DFT results

* GeSb2Se2Te2 (space group R-3m): PBE (remark: doubtful: it includes the strain energy of another functional's geometry) ΔH_f 0.0 eV/atom
* SnGe7 (space group P3m1, trigonal), Sb_{Sn} center, 1/4 substitution: PET-OMat-S (machine-learned potential) substitution energy E_sub 0.2 eV
* WMoSe2Te2 (space group P-6m2, hexagonal), Va_{Mo}^× center, 24-atom supercell, -0.75% in-plane biaxial strain, (0001)-oriented in the ordered crystal's frame, pure-element reservoirs: rev-vdW-DF2 formation energy E_f 5.0 eV
* Hf3TiC4 (space group C2/m): PBEsol D(E) averaged from about 0.4 eV below to about 0.4 eV above E_F 0.154 states/eV per atom
* NbMoSe4 (space group P-3m1, trigonal), H_{i}^× center, calculated in a cell of 36 atoms: vdW-DF-cx (remark: doubtful: the cell's symmetry or starting geometry may have kept it from a lower structure) D(E) averaged from about 0.4 eV below to about 0.4 eV above E_F 0.485 states/eV per atom
* rorisite (CaFCl) (space group P4/nmm, tetragonal): PBE elastic stiffness constant C44 27.70 GPa, Hill-averaged Poisson ratio 0.292, polycrystalline P-wave velocity 5.074 km/s, polycrystalline transverse sound velocity 2.750 km/s, Debye temperature from elastic constants 350.5 K
* aluminum diboride (11-20) surface (space group P6/mmm, hexagonal), 10.5 Å thin film: rSCAN WF 4.9 eV
* HfFeGe (10-10) surface (space group P-62m, hexagonal), 11.2 Å thin film: PBEsol D(E) averaged from about 0.2 eV below to about 0.2 eV above E_F 0.778 states/eV per atom, maximum local spin moment 2.000 Bohr magnetons
* Cu3Sn (space group P63/mmc): PBE unit-cell parameter a 5.605 Å, c 4.308 Å, density ρ 8.765 g/cm3, average distance from each atom to its closest neighbor 2.649 Å, shortest interatomic distance 2.611 Å; vs experiment: Cu3Sn (phase not stated): density = 8.9 g/cm³ (298 K)
* HfZr3O8 (space group Amm2), neutral Li interstitial, 24-atom cell, from the pure elements: SevenNet-0 (machine-learned potential) formation energy E_f 1.0 eV
* beta-Ge3N4 (space group P63/m), S substituting for N (site 1 of 2), 1 in 16: PBE unit-cell parameter a 8.261 Å, c 3.193 Å, average distance from the impurity site to the 3 nearest atoms 2.317 Å, change in cell volume per atom 4.829 %
* Al3GaNAs3 (space group Cm, monoclinic): PBE mean Ga NN distance 2.105 Å, mean Al NN distance 1.946 Å
* MgZnHgTe3 (space group Imm2), (100) surface, 11.2 Å film: r2SCAN+D3(BJ) electron affinity 3.8 eV
* InGaAl2O6 (space group Cm, monoclinic): PBE average electron effective mass 0.29 m₀
* NaLi3C4 (space group Pmm2), P substituting for C (3-fold site), 1 in 16: PBE unit-cell parameter a 3.865 Å, cell parameter along the b axis 4.848 Å, c 6.075 Å, d_avg (doped site to nearest atom) 1.645 Å, change in cell volume per atom 4.939 %
* SnGe3 (space group Fmm2): PBEsol K_0 54 GPa
* Al3GaN4 (space group Pm, monoclinic): PET-MAD-S 1.6 (machine-learned potential) G_VRH 122.4 GPa, Young's modulus (Voigt–Reuss–Hill average) 303.4 GPa, Hill-averaged Poisson ratio 0.239, theoretical Vickers hardness (H_v, empirical model) 18.49 GPa, polycrystalline P-wave velocity 9.420 km/s, polycrystalline transverse sound velocity 5.516 km/s
* TiGeSi (space group P2/c), (001) surface, 8.6 Å film: PBEsol average distance from each atom to its closest neighbor 2.526 Å, separation of the film's two opposite outermost atomic planes 6.920 Å, shortest interatomic distance 2.432 Å
* η-AuSn4 (space group Ccce, orthorhombic): PBE volume 26 Å3/atom; vs experiment: AuSn4 (Aea2): volume = 24.84 Å³/atom (diffraction)
* cubic SrTiO3 (space group Pm-3m): PBEsol volume 12 Å3/atom; vs experiment: volume = 11.91 Å³/atom (diffraction)
* Ti2CO (10-10) surface (space group R-3m, rhombohedral), 5.2 Å thin film: PBE WF 3.6 eV
* Na3SbSe2S2 (space group Fmm2, orthorhombic): PBE static dielectric constant κ 16
* cotunnite-type lead fluoride (001) surface, 11.5 Å thin film: LDA calculated smallest direct gap 4.472 eV; vs experiment: bulk PbF2 (CaF2 type, Fm-3m): band gap = 5.0 eV (approximate)
* Sb4Se3Te3, atomically thin sheet: HSE06 (remark: doubtful) ionisation energy 4.7 eV
* alumina (0001) surface (space group P3121, trigonal), 5.5 Å thin film: PET-OMAD-S (machine-learned potential) surface energy 1.5 J/m²; vs experiment: Al2O3 (phase not stated): mean surface energy = 0.905 J/m² (face)
* WC-type molybdenum monocarbide (11-20) surface, 4.4 Å thin film: LDA (remark: doubtful: it includes the strain energy of another functional's geometry) surface energy 3.8 J/m²
* AlGaB10N10As2 (space group P1, triclinic): GFN1-xTB (tight binding) average electron effective mass 0.87 m₀
* elpasolite dipotassium sodium hexafluoroaluminate (110) surface, 8.6 Å thin film: SevenNet-l3i5 (machine-learned potential) surface energy 0.5 J/m²
* A15 V3Co, Ni_{Co} center, 1/8 substitution: PBEsol substitution energy E_sub 0.2 eV
* strontium chloride (100) surface (space group Pnnm, orthorhombic), 13.2 Å thin film: HSE06@PBE ionisation energy 8.5 eV
* BaCa2NSb (space group P4/mmm): PET-OMat-S+D3(BJ) (machine-learned potential) G_VRH 39.72 GPa, Young's modulus (Voigt–Reuss–Hill average) 94.97 GPa, elastic stiffness constant C11 108.1 GPa, elastic stiffness constant C12 43.08 GPa, elastic stiffness constant C13 15.59 GPa, elastic stiffness constant C33 106.1 GPa
* TaWMo2P4 (space group Amm2), neutral Mo vacancy (site 1 of 2), 24-atom cell: r²SCAN D(E) averaged from about 0.4 eV below to about 0.4 eV above E_F 0.327 states/eV per atom